First-principles data

DFT (LDA) predicts that Ta<sub>6</sub>AlSiC<sub>4</sub> (#187) has a density of states within about 0.4 eV of the Fermi level of 0.324 states/eV per atom.

DFT-PBEsol gives Hf<sub>2</sub>Sn<sub>2</sub>S<sub>7</sub>Se (#8) (+2% axial strain in the [001] direction) (remark: doubtful: the gap is so narrow that the bands may be crossed or inverted) a calculated band gap of 0.08 eV.

DFT-PBE predicts that MnP-type IrSi (+4.5% [100]/[010] shear strain) has a lowest optical phonon at the zone centre (negative if imaginary) of 79.05 cm⁻¹.

DFT-r2SCAN predicts that the strontium lead titanium oxide SrPbTi<sub>2</sub>O<sub>6</sub> (#123) has a volume of 12.1 Å³/atom.

DFT-PBEsol predicts that α-LiAlO<sub>2</sub> (#166) (+0.75% (0001) biaxial strain) has a mean electron effective mass of 0.51 m_e.

SevenNet-0 (machine-learned potential) gives the manganese iron oxide MnFeO<sub>3</sub> (#161) (remark: not the ground state) a lowest optical phonon at the zone centre (negative if imaginary) of -163.3 cm⁻¹.

TPSS gives the barium tin titanium oxide Ba<sub>2</sub>SnTiO<sub>6</sub> (#123) a hole mass (harmonic mean over directions) of 1.299 m_e.

When ZnSe (F-43m) is measured, the volume is 22.55 Å³/atom (diffraction). MACE-MPA-0 (machine-learned potential) gives zinc-blende ZnSe (#216) a volume of 23.7 Å³/atom.

In the lab, TiO2 (P42/mnm) shows a volume of 10.41 Å³/atom (diffraction). DFT-r2SCAN gives TiO2 (P6222) a volume of 19.7 Å³/atom.

DFT-PBEsol predicts that intermetallic RuRhAl<sub>2</sub> (#225) has a density of states within about 0.2 eV of the Fermi level of 0.295 states/eV per atom and a mean Fermi velocity of 7.784 10⁵ m/s.

In the lab, PtP2 (Pa-3) shows a volume of 15.40 Å³/atom (diffraction). DFT-PBEsol predicts that the platinum phosphide PtP<sub>2</sub> (#15) has a volume of 16.5 Å³/atom.

As measured, TlMnF3 (Pm-3m) has an ordered moment of 4.9 μB (cubic perovskite, for Mn, 4.2 K, neutron diffraction). DFT-PBE gives TlMnF3 (Pm-3m) a largest spin moment on one atom of 4.408 μB.

DFT-r2SCAN gives Ti<sub>2</sub>Si<sub>3</sub>C<sub>5</sub> (#156) (at p = 4 GPa) a change in volume of -1.940 %.

SevenNet-0 (machine-learned potential) predicts that SnSi2Ge3 (Imm2) (-1.2% biaxial strain in the (001) plane) has a volume of 23.8 Å³/atom.

When unstrained CaTiO3 (orthorhombic perovskite, Pnma) is measured, the smallest direct gap is 3.5 eV (Gamma-Gamma, approximate). DFT (LDA) predicts that tetragonal CaTiO<sub>3</sub> (+2.4% (001) biaxial strain) has a calculated smallest direct gap of 2.111 eV.

MACE-MPA-0 (machine-learned potential) gives CaZnCo2Al8 (Cmmm) a bulk modulus of 79 GPa.